Calculated properties

Within r2SCAN+rVV10, MgIn2SnP4 (I-42m) is found to have a density of 4.10 g cm⁻³, an E_compound − E_competing phases of 0 meV per atom and an atomisation energy per atom of 3.47 eV atom⁻¹.
Within r2SCAN+rVV10, Zr3(P2S6)2S2 (C2/m) is found to have an E_f of -0.82 eV atom⁻¹.
Within r2SCAN+rVV10, GeTe (Cmcm) is found to have a mean atomic volume of 30.8 Å³/atom. Experimentally, GeTe (Fm-3m) has a volume of 27.16 Å³/atom (diffraction).
Y9Sb7O24 (R3m) was studied in r²SCAN, where its E_f equals -2.83 eV atom⁻¹.